- MgHgSi2Sb4 in I-4: PET-OMAD-S (machine-learned potential) shear modulus (Hill average) 18.55 GPa, Young's modulus (Hill average) 49.20 GPa, elastic constant C11 64.21 GPa, elastic constant C12 39.66 GPa, elastic constant C13 39.42 GPa, elastic constant C33 59.75 GPa
- AgCuSe₄Y₂ in Cm: MACE-MPA-0 (machine-learned potential) shear modulus (Hill average) 19.35 GPa, Young's modulus (Hill average) 50.05 GPa, highest zone-centre vibration of the computed cell 198.1 cm⁻¹, energy of mixing from YCuSe2 and YAgSe2 in the C2/m structure 22.39 meV/atom, Poisson's ratio (Hill average) 0.293, longitudinal speed of sound in a polycrystal 3.481 km/s
- Cu₈Ir in I4/mmm, +1.5% [110] uniaxial strain, lateral dimensions fixed: DFT (PBEsol) (remark: without LO-TO splitting) highest zone-center phonon 236 cm-1
- GeTi in P6̄m2: r2SCAN meta-GGA (remark: without LO-TO splitting) highest zone-center phonon 350 cm-1
- AgCuZr₂ in P4mm: r2SCAN meta-GGA volume 18.7 Å³/atom
- HfGeO4 in Pmmm: HSE06+BSE refractive index at 589 nm with excitons 2.135
- HfNTa in Pmn2₁: MACE-MPA-0 (machine-learned potential) formation energy -1.09 eV/atom
- LaInN in P4/nmm: MACE-MPA-0 (machine-learned potential) bulk modulus 35 GPa
- AlNb₂W₃ in R3̄m: PET-OMat-S (machine-learned potential) formation energy -0.02 eV/atom
- FInMoO₄ in C2/m, +1.5% uniaxial strain parallel to [001]: HSE06 hybrid DFT calculated band gap 5.44 eV
- NiSb2 in Fm-3m: SevenNet-l3i5 (machine-learned potential) (remark: without LO-TO splitting) highest zone-center phonon 70 cm-1
- AlLuO₃ in P6̄m2: r2SCAN meta-GGA density 5.932 g/cm³, mean distance to the nearest neighbour 2.019 Å, lattice constant a 5.443 Å, lattice constant c 2.727 Å, mean distance from the Al site to its 6 nearest neighbours 1.977 Å [measured: AlLuO3 (perovskite, Pnma): density = 8.3 g/cm³ (single crystal, Ce-activated)]
- LaNaO₄V in P4/nmm: HSE12 (remark: not the ground state) magnetic moment 0.14 μB/atom
- V2Ru3 in I4/mmm: HSE06 hybrid DFT calculated band gap 0.00 eV
- IMgNSr in P6₃mc: DFT (PBEsol) formation energy -0.99 eV/atom
- BGaHfTi₂ in P4/mmm: PET-OMat-S (machine-learned potential) volume 16.5 Å³/atom
- Au₄P₂Sr in R3̄m: r2SCAN+D3(BJ) volume 19.6 Å³/atom
- Ba₂O₆PbTi in Fm3̄m: DFT (PBEsol) lowest optical phonon at the zone centre (negative if imaginary) -26.82 cm⁻¹, mean electronic relative permittivity 6.093, long-wavelength refractive index (mean over directions) 2.468, birefringence (extraordinary less ordinary index) 0.000
- NbTiV₄ in F4̄3m: r2SCAN meta-GGA lowest optical phonon at the zone centre (negative if imaginary) 78.02 cm⁻¹
- S₂Te in Fdd2: HISS calculated smallest direct gap 2.822 eV
- BaAgP in P-6m2, -4.5% uniaxial strain along [0001], other dimensions held: M06 calculated band gap 1.45 eV
- Al₃Mo in P6₃/mmc: DFT (PBEsol) density of states within about 0.2 eV of the Fermi level 0.718 states/eV per atom
- CoMnSnTi in F4̄3m, -1.5% (001) biaxial strain: DFT (PBEsol) volume 13.2 Å³/atom
- Ta2Mo3 in I4/mmm: N12 density of states within about 0.2 eV of the Fermi level 0.550 states/eV per atom
- Ca₃S₂SrTe₂ in Cmmm: DFT (PBEsol) volume 28.1 Å³/atom
- CaInZn₂ in Fm3̄m: PET-OMAD-S (machine-learned potential) (remark: without LO-TO splitting) highest zone-center phonon 212 cm-1
- BeO in I4/m: optB88-vdW volume 8.1 Å³/atom [measured: BeO (P63mc): volume = 6.90 Å³/atom (diffraction)]
- RuTaW₂ in F4̄3m: r2SCAN meta-GGA density of states within about 0.2 eV of the Fermi level 0.676 states/eV per atom, mean Fermi velocity 4.240 10⁵ m/s, Drude plasma energy (mean over directions) 5.143 eV, resistivity times mean free path, ρλ (mean over directions) 9.463 10⁻¹⁶ Ω m²
- Ca₂PbSe₂SrTe₂ in P2/m: r2SCAN-L (remark: doubtful) electron effective mass 0.34 m_e
- Nb₇Ta₂ in C2/m, -1% (100) biaxial strain: DFT (PBEsol) (remark: without LO-TO splitting) highest zone-center phonon 206 cm-1
- Al₆IrLa in P4/mmm: r2SCAN meta-GGA density of states within about 0.2 eV of the Fermi level 0.332 states/eV per atom, shear modulus (Hill average) 57.32 GPa, Young's modulus (Hill average) 143.7 GPa, elastic constant C11 181.2 GPa, elastic constant C12 48.69 GPa, elastic constant C13 62.56 GPa
- β-Y2Si2O7 in C2/m: sX-LDA calculated smallest direct gap 6.217 eV